DFT results

When BiInTa2Se8 (P2) is calculated with optB88-vdW, the mean atomic volume is 26.7 Å³ per atom.
Experimentally, SnPt3 (Pm-3m) has a formation enthalpy of -200 kJ/mol, or -0.52 eV per atom (give or take 0.022, at 298 K, by direct calorimetry). When L12 SnPt3 is calculated with PET-OMat-S (machine-learned potential), the formation energy is -0.38 eV atom⁻¹.
When gamma-MoC is calculated with PBE, the mean atomic volume is 10.4 Å³ per atom.
We ran LDA on BiSb (Fm-3m) and found that its mean atomic volume is 30.7 Å³ per atom.